First-principles data

Q: What does PET-OMAD-S (machine-learned potential) give for α-cristobalite-like CO2?
A: The elastic tensor component C44 is 198.1 GPa, the max. Γ phonon freq. (computed cell) is 1239 cm-1, the ν (Hill average) is 0.110, the longitudinal sound velocity vl (polycrystalline) is 9.960 km s⁻¹, the S-wave velocity of the polycrystalline material is 6.595 km s⁻¹ and the θD from elastic constants is 1096 K.
In the lab, CO2 (Pa-3) shows a Poisson's ratio of 0.26 (80 K), a longitudinal speed of sound of 2.9 km/s (80 K, sound velocity measurement by Yamashita and Kato), a transverse speed of sound of 1.65 km/s (80 K, sound velocity measurement by Yamashita and Kato) and a Debye temperature of 151.8 K (calorimetric, low-temperature limit).

Task: estimate the PET-MAD-S 1.6 (machine-learned potential) result for C2InMgTi4 in P-6m2, no. 187.
Answer: elastic tensor component C44 62.62 GPa and ν (Hill average) 0.213

Q: What does BEEF-vdW give for Ir2Zn3 in P-3m1, no. 164?
A: The elastic tensor component C44 is 28.84 GPa, the ν (Hill average) is 0.349, the longitudinal sound velocity vl (polycrystalline) is 4.027 km s⁻¹, the S-wave velocity of the polycrystalline material is 1.941 km s⁻¹ and the θD from elastic constants is 255.5 K.

Q: What does PET-OMat-S (machine-learned potential) give for MgPb2SSe2 in P3m1, no. 156?
A: The elastic tensor component C44 is 34.57 GPa, the ν (Hill average) is 0.282, the longitudinal sound velocity vl (polycrystalline) is 3.522 km s⁻¹, the S-wave velocity of the polycrystalline material is 1.939 km s⁻¹ and the θD from elastic constants is 217.7 K.

Task: estimate the DFT (PBEsol) result for FrNbS4Tl2 in I-42m, no. 121.
Answer: elastic tensor component C44 1.78 GPa

Task: estimate the PET-OMAD-S (machine-learned potential) result for NbRu2 in P-6m2, no. 187.
Answer: elastic tensor component C44 35.49 GPa, ν (Hill average) 0.393, longitudinal sound velocity vl (polycrystalline) 5.334 km s⁻¹, S-wave velocity of the polycrystalline material 2.238 km s⁻¹ and θD from elastic constants 308.0 K

Task: estimate the MACE-MPA-0 (machine-learned potential) result for Mg3RuGa3Ge2 in P-62m.
Answer: elastic tensor component C44 36.75 GPa, ν (Hill average) 0.359, longitudinal sound velocity vl (polycrystalline) 4.029 km s⁻¹, S-wave velocity of the polycrystalline material 1.889 km s⁻¹ and θD from elastic constants 242.9 K

Task: estimate the PET-OMat-S (machine-learned potential) result for AgAsIn2Se2 in I-4m2, no. 119.
Answer: elastic tensor component C44 23.13 GPa, ν (Hill average) 0.329, longitudinal sound velocity vl (polycrystalline) 3.548 km s⁻¹, S-wave velocity of the polycrystalline material 1.792 km s⁻¹ and θD from elastic constants 194.1 K

Task: estimate the SevenNet-0 (machine-learned potential) result for NTi3 in R-3c, no. 167.
Answer: elastic tensor component C44 43.73 GPa, ν (Hill average) 0.347, longitudinal sound velocity vl (polycrystalline) 6.491 km s⁻¹, S-wave velocity of the polycrystalline material 3.143 km s⁻¹ and θD from elastic constants 437.9 K

Task: estimate the PET-OMat-S (machine-learned potential) result for InMgYZn2 in I-4m2, no. 119.
Answer: elastic tensor component C44 34.07 GPa, ν (Hill average) 0.372, longitudinal sound velocity vl (polycrystalline) 3.812 km s⁻¹, S-wave velocity of the polycrystalline material 1.719 km s⁻¹ and θD from elastic constants 208.3 K

Task: estimate the DFT (PBEsol) result for As6In7Sb in R3m, no. 160.
Answer: elastic tensor component C44 22.08 GPa, ν (Hill average) 0.300, empirical Vickers hardness estimate 3.712 GPa, longitudinal sound velocity vl (polycrystalline) 3.915 km s⁻¹, S-wave velocity of the polycrystalline material 2.094 km s⁻¹ and θD from elastic constants 226.4 K

Q: What does DFT (PBEsol) give for AlLu in Pm-3m, no. 221?
A: The elastic tensor component C44 is 80.20 GPa and the ν (Hill average) is 0.270.

Q: What does N12 give for BaLi2Sb2Sr in P-3m1, no. 164?
A: The elastic tensor component C44 is 28.90 GPa, the ν (Hill average) is 0.191, the longitudinal sound velocity vl (polycrystalline) is 3.731 km s⁻¹, the S-wave velocity of the polycrystalline material is 2.305 km s⁻¹ and the θD from elastic constants is 247.4 K.

Q: What does DFT-LDA give for Ta2MoPd in Fm-3m?
A: The elastic tensor component C44 is 102.0 GPa, the ν (Hill average) is 0.376, the longitudinal sound velocity vl (polycrystalline) is 4.805 km s⁻¹, the S-wave velocity of the polycrystalline material is 2.142 km s⁻¹ and the θD from elastic constants is 285.6 K.

Q: What does DFT-LDA give for Al2NP in P-4m2, no. 115?
A: The elastic tensor component C44 is 87.04 GPa, the ν (Hill average) is 0.297, the empirical Vickers hardness estimate is 9.200 GPa, the longitudinal sound velocity vl (polycrystalline) is 8.626 km s⁻¹, the S-wave velocity of the polycrystalline material is 4.638 km s⁻¹ and the θD from elastic constants is 632.2 K.

Q: What does MACE-MPA-0 (machine-learned potential) give for HfIrRuSi2 in I-4m2, no. 119?
A: The elastic tensor component C44 is 58.75 GPa, the ν (Hill average) is 0.342, the longitudinal sound velocity vl (polycrystalline) is 5.492 km s⁻¹, the S-wave velocity of the polycrystalline material is 2.691 km s⁻¹ and the θD from elastic constants is 360.1 K.